DFT results

Within MACE-MPA-0 (machine-learned potential), Co3Ni2Si10 (C2/m) (-1.5% uniaxial strain along [010]) is found to have an energy relative to the unstrained cell of 1.780 meV/atom and a uniaxial stress, positive in tension of -2.829 GPa.
Within GGA-PBEsol, pyrite-type ZnSe2 (Pa-3) (-3% uniaxial strain along [110]) is found to have a hole mass (harmonic mean over directions) of 0.333 m_e, an energy relative to the unstrained cell of 5.389 meV/atom and a uniaxial stress, positive in tension of -2.873 GPa.
BeSc3PS4 (P-43m, No. 215) was studied in GGA-PBE, where its static permittivity equals 15.
Within PBE+D3(BJ), W4Se7Te (Cm, No. 8) (-2.4% (100) biaxial strain) is found to have a lattice constant a of 26.77 Å, a lattice constant b of 3.228 Å, a lattice constant c of 5.585 Å, a density of 9.961 g/cm³, a mean distance to the nearest neighbour of 2.538 Å and a shortest distance from Te to its first shell of neighbours of 2.700 Å.
Mg4TeSe3 (R3m, No. 160) was studied in RPBE (remark: without LO-TO splitting), where its top optical phonon equals 316 cm-1.
TaWO4 (Cmmm) (+1% biaxial strain in the (001) plane) was studied in GGA-PBE, where its density of states within about 0.2 eV of the Fermi level equals 0.441 states/eV per atom, its energy relative to the unstrained cell equals 3.751 meV/atom and its mean in-plane stress, positive in tension equals 5.343 GPa.
Ni2CuSn (Ama2, No. 40) (-2.4% (001) biaxial strain) was studied in GGA-PBE, where its density of states within about 0.2 eV of the Fermi level equals 0.576 states/eV per atom.
Within MACE-MPA-0 (machine-learned potential), K2SeBr6 (Fm-3m, No. 225) (pressurized to 2 GPa) is found to have a volume of 31 Å³/atom. When K2SeBr6 (Fm-3m) at ambient pressure is measured, the volume is 30.91 Å³/atom (diffraction).
BiRuO3 (R3c, No. 161) was studied in GGA-PBE, where its density equals 9.626 g/cm³, its mean distance to the nearest neighbour equals 2.129 Å, its lattice constant a equals 5.795 Å, its lattice constant c equals 12.74 Å and its mean distance from the Ru site to its 6 nearest neighbours equals 2.072 Å.
Nb3Mo3Co7 (R3m, No. 160) was studied in GGA-PBE, where its energy of formation equals -0.1 eV/atom.
Within GGA-PBE, MgCdZnTe3 (P3m1) is found to have a lowest optical phonon at the zone centre (negative if imaginary) of 28.97 cm⁻¹.
Sr2RhO2S2 (Imm2, No. 44) was studied in MACE-MPA-0 (machine-learned potential) (remark: doubtful: it relaxed to a cell whose proportions differ from the given one's by over 8%; without LO-TO splitting), where its top optical phonon equals 541 cm-1.
zinc-blende GaN (F-43m) (+2.4% biaxial strain in the (001) plane, other dimensions held) was studied in GFN1-xTB (tight binding), where its energy relative to the unstrained cell equals 9.674 meV/atom and its mean in-plane stress, positive in tension equals 4.711 GPa.
Within GGA-PBEsol, HfSiO4 (C2/c, No. 15) is found to have an energy of formation of -3.1 eV/atom. Experiment gives HfSiO4 (I41/amd) a formation enthalpy of -2050 kJ/mol, or -3.542 eV/atom (powder, 298 K, drop solution calorimetry).
KNaGa2O4 (C2/m) was studied in WC, where its volume equals 11 Å³/atom.
Within PBEsol0, Cd3SeTe2 (Imm2, No. 44) (pressurized to 8 GPa) is found to have a calculated band gap of 2.4 eV.